DFT (LDA) predicts that Pt3Pd2Cu intermetallic (space group P-3m1) (at 6 GPa) has a volume of 13.7 Å³/atom.

DFT-r2SCAN predicts that InGaPSb (space group P222_1) (+3% biaxial strain in the (001) plane) has a volume of 28.0 Å³/atom.

DFT-PBEsol gives the sodium scandium hydride Na2ScH5 (space group P4/mmm) a volume of 15.7 Å³/atom.

PBEsol+D3(BJ) predicts that C4F6 (space group R-3m) (+1% biaxial strain in the (0001) plane) has a volume of 12.2 Å³/atom.

SevenNet-0 (machine-learned potential) gives the titanium gallium carbide Ti2GaC (space group R3m) (+2% uniaxial strain along [1-100]) a volume of 13.9 Å³/atom.

DFT-r2SCAN predicts that the rubidium chromium hydride Rb3CrH6 (space group Fm-3m) has a volume of 17.2 Å³/atom.

DFT-HSE06 gives Rb2CdGeSe4 (space group I-4) a volume of 33.0 Å³/atom.

rev-vdW-DF2 predicts that MgCdSn4O6 (space group Pm) (-2% biaxial strain in the (001) plane) has a volume of 17.8 Å³/atom.

DFT-r2SCAN predicts that the iridium molybdenum oxide IrMoO5 (space group Amm2) (at 6 GPa) has a volume of 12.7 Å³/atom.

DFT-PBEsol gives the potassium ytterbium bromide KYbBr3 (space group Pm-3m) a volume of 34.2 Å³/atom.

r2SCAN+D3(BJ) predicts that the hafnium zirconium tin sulfide Hf2ZrSn2S10 (space group P-3m1) has a volume of 22.6 Å³/atom.

AM05 gives Li2CaGeSe4 (space group I-42m) a volume of 22.8 Å³/atom.

DFT-HSE06 gives the zinc lead titanium nitride ZnPbTi4N2 (space group P-6m2) a volume of 13.9 Å³/atom.

DFT-PBEsol predicts that Pb5Zn2Se3Te4 (space group Imm2) has a volume of 28.3 Å³/atom.

DFT-r2SCAN gives the tungsten chromium boride W3CrB4 (space group Imm2) (+0.75% uniaxial strain along [100]) a volume of 9.9 Å³/atom.

DFT-PBEsol gives wolframite-type manganese molybdate (-1.5% biaxial strain in the (001) plane) a volume of 10.7 Å³/atom. Experimentally, unstrained MnMoO4 (C2/m) has a volume of 14.23 Å³/atom (diffraction).

DFT-PBEsol gives the lutetium niobium vanadium oxide Lu2NbVO8 (space group C2) (at 3 GPa) a volume of 11.3 Å³/atom.

r2SCAN+D3(BJ) gives CuS2C2O6F6 (space group P-1) (-0.5% uniaxial strain along [010]) a volume of 12.2 Å³/atom. Experimentally, unstrained CuS2C2O6F6 (P-1) has a volume of 13.02 Å³/atom (diffraction).

PET-OMat-S (machine-learned potential) predicts that SrCo3 intermetallic (space group R-3m) has a volume of 18.8 Å³/atom.

rev-vdW-DF2 gives Mo2SnS3Se3 (space group P3m1) a volume of 20.7 Å³/atom.

DFT-r2SCAN predicts that BaF2 (space group P4/nmm) (-0.5% uniaxial strain along [110]) has a volume of 18.1 Å³/atom. In experiments on unstrained BaF2 (Fm-3m), the volume is 19.86 Å³/atom (diffraction).

DFT-PBEsol gives Hf4V5 (space group I4/mmm) a volume of 16.6 Å³/atom.

rVV10 gives the zirconium tin platinum selenide ZrSnPtSe6 (space group P3m1) (+1% biaxial strain in the (0001) plane) a volume of 25.2 Å³/atom.

DFT-PBEsol predicts that the niobium cobalt germanide NbCoGe (space group Pnma) (+2.25% uniaxial strain along [001]) has a volume of 13.8 Å³/atom.